Compound  Symmetry  Case  expt.  Theory  Remark  Result
B-Ta2O5  C2/c  -  Ta2O5 (phase not stated): band gap 3.85 eV (crystalline)  DSH  -  calculated largest energy gap near the Fermi level 5.638 eV; calculated occupied-unoccupied gap 5.638 eV
As₂OS₂  P1  -  -  rVV10  -  calculated largest energy gap near the Fermi level 0.931 eV; calculated occupied-unoccupied gap 0.931 eV
HfI₄  P1̄  neutral vacant Hf site (VHf), 30 atoms per supercell  -  HSE06+D3(BJ)  -  calculated largest energy gap near the Fermi level 1.147 eV; calculated occupied-unoccupied gap 1.147 eV
GaVO4  Pnc2  Si substituting for Ga, 25% Si  -  HSE06 hybrid DFT  doubtful  calculated largest energy gap near the Fermi level 2.480 eV
In5Al3P7Sb  Pm  -  -  r2SCANh  -  calculated largest energy gap near the Fermi level 1.625 eV; calculated occupied-unoccupied gap 1.625 eV
InGa₃Al₄As₈  C2  -  -  GW (G0W0 from r2SCAN)  -  calculated largest energy gap near the Fermi level 1.730 eV; calculated occupied-unoccupied gap 1.730 eV
TaMnFeSn  F4̄3m  -  -  HSE06 hybrid DFT  -  calculated largest energy gap near the Fermi level 1.350 eV; calculated occupied-unoccupied gap 1.350 eV
ordered K₀.₆Na₀.₄I  Immm  I-site Te (TeI) (next to 4 K and 2 Na), 1/15 substitution  -  HSE06 hybrid DFT  -  calculated largest energy gap near the Fermi level 2.419 eV; calculated occupied-unoccupied gap 1.349 eV; total spin magnetic moment of the cell 1 μB; largest atomic spin magnetic moment 0.639 μB
willemite (Zn₂SiO₄)  -  Zn-site Sb (SbZn) (site 2 of 2), 1/12 substitution  undoped Zn2SiO4 (willemite, R-3): band gap 5.4 eV  DFT (PBEsol)  -  calculated largest energy gap near the Fermi level 2.335 eV; calculated occupied-unoccupied gap 0.107 eV
CuSbTe  Pnma  Cu-site Fe (FeCu), 1/8 substitution  -  HSE12  -  calculated largest energy gap near the Fermi level 0.619 eV; calculated occupied-unoccupied gap 0.619 eV; total spin magnetic moment of the cell 3 μB; largest atomic spin magnetic moment 3.023 μB
CdZn5S5Se  R3  neutral Cu interstitial, 24-atom cell  -  HSE06 hybrid DFT  doubtful: the moment doesn't fit the electron count, so bands are partly filled on this k-mesh  calculated largest energy gap near the Fermi level 2.142 eV; calculated occupied-unoccupied gap 0.000 eV; total spin magnetic moment of the cell 0.750 μB; largest atomic spin magnetic moment 0.135 μB
wolframite-type InVO4  P2/c  Zn substituting for V, 1 in 4  -  HISS  doubtful  calculated largest energy gap near the Fermi level 1.306 eV
RbKAgP  Amm2  neutral Ag-on-Rb antisite, 32-atom cell  -  DD-RSH-CAM  -  calculated largest energy gap near the Fermi level 1.928 eV; calculated occupied-unoccupied gap 1.928 eV
BaAg₂SiSe₂Te₂  C2  Se-site Cl (ClSe), 1/8 substitution  -  HSE06 hybrid DFT  -  calculated largest energy gap near the Fermi level 1.184 eV; calculated occupied-unoccupied gap 0.000 eV
double perovskite Ca₂FeSbO₆  -  neutral interstitial He (Heᵢ), 40 atoms per supercell  -  HSE06 hybrid DFT  not the ground state  calculated largest energy gap near the Fermi level 3.224 eV; calculated occupied-unoccupied gap 3.224 eV; total spin magnetic moment of the cell 20 μB; largest atomic spin magnetic moment 4.183 μB
titanite-type CaGe₂O₅  C2/c  Ge-site Co (CoGe) (6-fold site), 1/8 substitution  -  HSE06 hybrid DFT  doubtful: the cells may differ in a second way, such as a distortion that only some of them made, so their differences needn't come from the stated change  calculated largest energy gap near the Fermi level 2.411 eV
CaI2  R-3m  neutral I vacancy, 36-atom cell  undoped CaI2 (P-3m1): band gap 6.0 eV  rVV10  -  calculated largest energy gap near the Fermi level 2.231 eV; calculated occupied-unoccupied gap 0.745 eV
FrRb₂Br₃  P3̄m1  neutral vacant Fr site (VFr), 24 atoms per supercell  -  N12  -  calculated largest energy gap near the Fermi level 4.315 eV; calculated occupied-unoccupied gap 0.000 eV
MgO₈Cl₂  P2₁/c  Cl-site Se (SeCl), 1/8 substitution  -  r2SCAN meta-GGA  -  calculated largest energy gap near the Fermi level 4.329 eV; calculated occupied-unoccupied gap 1.009 eV
Cd₄Zn₂SeTe₅  P1  Cd-site Ga (GaCd) (site 3 of 4), 1/8 substitution  -  HSE06 hybrid DFT  doubtful: a missing or small moment may come from starting with too little spin, or none  calculated largest energy gap near the Fermi level 0.595 eV; total spin magnetic moment of the cell 0.000 μB; largest atomic spin magnetic moment 0.000 μB
ordered chalcopyrite ZnSnP₂  -  -  band gap 1.45 eV (298 K)  SG4  -  calculated largest energy gap near the Fermi level 0.805 eV; calculated occupied-unoccupied gap 0.805 eV
Li₂MnSnSe₄  I4̄  neutral vacant Se site (VSe), 32 atoms per supercell  undoped Li2MnSnSe4 (orthorhombic): band gap 2.03 eV  r2SCAN+rVV10  -  calculated largest energy gap near the Fermi level 1.530 eV; calculated occupied-unoccupied gap 1.530 eV
AgIn4AlSe8  P-42m  -  -  PBEsol+D3  -  calculated largest energy gap near the Fermi level 0.372 eV; calculated occupied-unoccupied gap 0.372 eV
Sr₃VN₃  Cmcm  -  -  GAM  -  calculated largest energy gap near the Fermi level 0.719 eV; calculated occupied-unoccupied gap 0.719 eV
SrTaNO2  Pm  neutral Ta vacancy (next to 3 N and 3 O), 30-atom cell  undoped SrTaNO2 (alloy, I4/mcm): band gap 2.2 eV  MS1  -  calculated largest energy gap near the Fermi level 0.793 eV; calculated occupied-unoccupied gap 0.793 eV
In₂Ga₅P₆As  P1  -  -  HSE06 hybrid DFT  -  calculated largest energy gap near the Fermi level 1.848 eV; calculated occupied-unoccupied gap 1.848 eV
In₂Ga₂S₃Se  R3m  -  -  r2SCAN50  -  calculated largest energy gap near the Fermi level 3.992 eV; calculated occupied-unoccupied gap 3.992 eV
ordered Ga₀.₇₅Al₀.₂₅N  I4̄2m  neutral vacant Al site (VAl), 32 atoms per supercell  Ga0.75Al0.25N (alloy): optical gap 4.2 eV (film, nanostructure, 10 K, approximate absorption edge, waveguide layer in GaN quantum dot heterostructure, photoluminescence excitation)  DD-RSH-CAM  doubtful: the moment doesn't fit the electron count, so bands are partly filled on this k-mesh  calculated largest energy gap near the Fermi level 1.742 eV; calculated occupied-unoccupied gap 0.000 eV; total spin magnetic moment of the cell 0.500 μB; largest atomic spin magnetic moment 0.103 μB
Ga2AlAs3  P3m1  Be substituting for Al (site 2 of 2), 1 in 6  -  r2SCAN meta-GGA  -  calculated largest energy gap near the Fermi level 1.295 eV; calculated occupied-unoccupied gap 0.000 eV
KBa2TlI6  R3  neutral I vacancy (site 1 of 2), 30-atom cell  -  DFT (PBEsol)  -  calculated largest energy gap near the Fermi level 2.659 eV; calculated occupied-unoccupied gap 0.507 eV
Cs2SrSn2Se4  C2/m  -  -  HSE06 hybrid DFT  -  calculated largest energy gap near the Fermi level 1.224 eV; calculated occupied-unoccupied gap 1.224 eV
InGa₂TeSe₂  P1  -  -  r2SCAN+D3(BJ)-ATM  -  calculated largest energy gap near the Fermi level 0.943 eV; calculated occupied-unoccupied gap 0.943 eV